Computed values

## Ge3NiPr [Cmmm]
DFT-r2SCAN results
bulk modulus B: 101 GPa

## AuC2Nb4S [P-6m2]
DFT-r2SCAN results
bulk modulus B: 203 GPa

## ThCr2Si2-type As2Ni2Pr
DFT-r2SCAN results
bulk modulus B: 111 GPa

## GaSr3Zn2 [P4/mmm]
DFT-r2SCAN results
bulk modulus B: 30 GPa

## Cu2Pd8Sn [C2/m]
DFT-r2SCAN results
bulk modulus B: 174 GPa

## thulium formate [R3m]
DFT-r2SCAN results
bulk modulus B: 99 GPa

## B2BaPt7Sr2 [R-3m]
DFT-r2SCAN results
bulk modulus B: 134 GPa

## LaZn11 [I4_1/amd]
DFT-r2SCAN results
bulk modulus B: 92 GPa

## Er4Sb3 [I-43d]
r²SCAN+rVV10 results
bulk modulus B: 77 GPa

## molybdenum digermanide [Pnma]
DFT-r2SCAN results
bulk modulus B: 172 GPa

## Cr3Mg2S8Y [R-3m]
DFT-r2SCAN results
bulk modulus B: 78 GPa

## CaRhIn2 [Cmcm]
DFT-r2SCAN results
bulk modulus B: 71 GPa

## AgPt2Se3 [P-3m1]
DFT-r2SCAN results
bulk modulus B: 63 GPa

## C15H10ClNO [P-1]
r²SCAN+rVV10 results
bulk modulus B: 14 GPa

## magnesium ferrite [Cmcm]
r²SCAN+U results
bulk modulus B: 190 GPa
measured: MgFe2O4 (inverse spinel, Fd-3m): bulk modulus 182 GPa (powder)

## CuInPd2 [I4/mmm]
DFT-r2SCAN results
bulk modulus B: 154 GPa

## S8Sn3Te [R-3m]
r²SCAN+rVV10 results
bulk modulus B: 34 GPa

## Rh7Sn [Fm-3m]
DFT-r2SCAN results
bulk modulus B: 252 GPa

## C12H12CoN8 [P2_1/c]
r²SCAN+rVV10 results
bulk modulus B: 26 GPa

## YMgPd2Ga2 [P-3m1]
DFT-r2SCAN results
bulk modulus B: 99 GPa

## IrRuY2 [Fm-3m]
DFT-r2SCAN results
bulk modulus B: 132 GPa

## C18H12N6NiS4 [P-1]
r²SCAN+rVV10 results
bulk modulus B: 16 GPa

## IrLa4Pd2 [C2/m]
DFT-r2SCAN results
bulk modulus B: 54 GPa

## holmium chromate [I4_1/a]
r²SCAN+U results
bulk modulus B: 165 GPa

## Ag2La3Pd4 [C2/m]
DFT-r2SCAN results
bulk modulus B: 77 GPa

## Ga2OTi3 [P4_132]
DFT-r2SCAN results
bulk modulus B: 164 GPa

## CZn2Zr2 [R-3m]
DFT-r2SCAN results
bulk modulus B: 100 GPa

## NaAlAs2O7 [P21/c]
DFT-r2SCAN results
bulk modulus B: 94 GPa

## BaPd4CuSb2 [R-3m]
DFT-r2SCAN results
bulk modulus B: 82 GPa

## Bi3FO4 [P2/c]
DFT-r2SCAN results
bulk modulus B: 34 GPa

## calcium zirconate [Cmcm]
DFT-r2SCAN results
bulk modulus B: 147 GPa
measured: CaZrO3 (Pnma): bulk modulus 154 GPa (high-pressure diffraction)

## B2GeMn5 [I4/mcm]
DFT-r2SCAN results
bulk modulus B: 126 GPa